Computed values

Crystal, Symmetry, System, Theory, Remark, Result, measured
RbBrCl2, #166, -, vdW-DF-cx, -, volume 30.4 Å³ per atom, -
HfVTi2N4, Pmmm, -, r²SCAN+D3(BJ)-ATM, -, density of states within about 0.2 eV of the Fermi level 0.460 states/eV per atom, -
TiMo5Al2C4, #156, -, PBEsol, -, formation energy -0.23 eV per atom, -
Ca4TeSe3, R-3m, -, TASK, -, hole mass (harmonic mean over directions) 0.567 m_e, -
WAu3, #47, -, EAM (force field), doubtful: it relaxed to a cell whose proportions differ from the given one's by over 8%, volume 17.4 Å³ per atom, -
SrMgTe2, R-3m, -, PBEsol, -, bulk modulus 42 GPa, -
Zn2HgGe3As6, C2, -, HSE06, -, calculated band gap 0.00 eV, -
Pb3Zn2Se2Te3, #8, -, PBEsol, -, elastic Debye temperature 136.7 K, -
PdSb2, #58, uniaxially strained by -1.2% along [010], r2SCAN, -, lowest optical phonon at the zone centre (negative if imaginary) 74.40 cm⁻¹, -
In3GaN3Sb, Pm, -, r2SCAN, -, density 6.258 g/cm³; mean distance to the nearest neighbour 2.160 Å; lattice constant a 6.325 Å; lattice constant b 3.440 Å; lattice constant c 7.084 Å; β of the conventional cell 95.72 °, -
CsNaS, #131, -, PBEsol, -, volume 35.5 Å³ per atom, CsNaS (P4/nmm): volume 30.43 Å³/atom (diffraction)
KGaSi, P-6m2, -, GAM, without LO-TO splitting, highest zone-center phonon frequency 370 cm⁻¹, -
MgTiRhAl, #216, -, PBEsol, -, formation energy -0.55 eV per atom, -
Ge4SnSSe4, #160, uniaxially strained by +2.25% along [1-100], PBEsol, -, lowest optical phonon at the zone centre (negative if imaginary) 48.96 cm⁻¹, -
ordered Sn0.6Ge0.2Si0.2, #160, strained +1.8% in shear between [1-100] and [0001], HISS, -, calculated smallest direct gap 0.279 eV; energy relative to the unstrained cell 1.099 meV/atom; shear stress 0.666 GPa, -
Li2CdSnSe4, I-42m, -, HISS, -, highest zone-centre vibration of the computed cell 350.5 cm⁻¹, -